{"compound": "Ru0.267Al0.733As", "space_group": "No. 216", "system": "statistically disordered mixed crystal", "method": "r2SCAN", "cell volume per atom [A^3/atom]": 22}
{"compound": "NbCrP", "space_group": "No. 62", "method": "r2SCAN", "cell volume per atom [A^3/atom]": 14}
{"compound": "Ni3Ge0.5Ga0.5", "space_group": "Pm-3m", "system": "random alloy", "method": "r2SCAN", "cell volume per atom [A^3/atom]": 11}
{"compound": "Ti0.9Hf0.1S3", "space_group": "No. 11", "system": "statistically disordered mixed crystal", "method": "r2SCAN+rVV10", "cell volume per atom [A^3/atom]": 19}
{"compound": "Sc3Pd12Sn", "space_group": "No. 123", "method": "r2SCAN", "cell volume per atom [A^3/atom]": 16}
{"compound": "SnSe1.889Te0.111", "space_group": "P-3m1", "system": "random alloy", "method": "r2SCAN+rVV10", "cell volume per atom [A^3/atom]": 27}
{"compound": "CaCo4(TeO3)4Cl2", "space_group": "No. 15", "method": "r2SCAN+U+rVV10", "cell volume per atom [A^3/atom]": 16, "measured": "volume = 15.96 Å³/atom (296 K, diffraction)"}
{"compound": "Ag2.25Cu0.75PSe4", "space_group": "No. 31", "system": "statistically disordered mixed crystal", "method": "r2SCAN", "cell volume per atom [A^3/atom]": 23}
{"compound": "SnTe0.9Se0.1", "space_group": "No. 62", "system": "statistically disordered mixed crystal", "method": "r2SCAN+rVV10", "cell volume per atom [A^3/atom]": 32}
{"compound": "chromium(II) fluoride (CrF2)", "space_group": "No. 14", "method": "r2SCAN+U", "cell volume per atom [A^3/atom]": 13, "measured": "volume = 12.96 Å³/atom (diffraction)"}
{"compound": "Ba5Pt2O9", "space_group": "No. 150", "method": "r2SCAN", "cell volume per atom [A^3/atom]": 17}
{"compound": "La1.5Bi0.5O2Te", "space_group": "No. 139", "system": "statistically disordered mixed crystal", "method": "r2SCAN", "cell volume per atom [A^3/atom]": 22}